crystal  symmetry  case  functional  result  measured
Nb<sub>9</sub>VO<sub>25</sub>  #82  -  r²SCAN+rVV10  magnetic moment 0.00 μB/atom  -
Sr<sub>3</sub>CaN<sub>2</sub>I<sub>2</sub>  #8  start: r²SCAN  G0W0 from r²SCAN  least direct gap by G0W0 from r2SCAN 3.22 eV; excess of the least direct gap over the band gap by G0W0 from r2SCAN 0.07 eV  -
KCu<sub>7</sub>S<sub>4</sub>  #1  -  HSE06  computed least direct gap 1.46 eV  -
KZnSb  #194  -  r²SCAN+rVV10  volume 30.4 Å³/atom  volume 31.24 Å³/atom (diffraction)
Sc<sub>5</sub>In<sub>2</sub>O<sub>2</sub>  #74  -  r2SCAN  bulk modulus 88 GPa  -
wurtzite-kesterite Ag<sub>2</sub>ZnSiS<sub>4</sub>  -  -  r²SCAN+rVV10  bulk modulus 71 GPa  -
LaCuZn  #189  -  r2SCAN  shear modulus 15 GPa; Young's modulus 41 GPa  -
Tc<sub>3</sub>Ni  #194  -  r2SCAN  volume 13.2 Å³/atom  -
Mg<sub>3</sub>WO<sub>6</sub>  #14  -  r²SCAN+rVV10  depth of the self-trapped electron's level 1.65 eV; electron self-trapping energy 0.63 eV; self-trapping energy of an electron on a metal or metalloid 0.63 eV  -
cubic Zr₃AgN  Pm3̄m  -  HSE06  computed band gap 0.00 eV  -
Ca7Ag16InTe16  P-3m1  -  HSEsol  magnetic moment 0.01 μB/atom  -
Mn<sub>2</sub>Co<sub>3</sub>Si  #65  -  r2SCAN  shear modulus 124 GPa; Young's modulus 310 GPa  -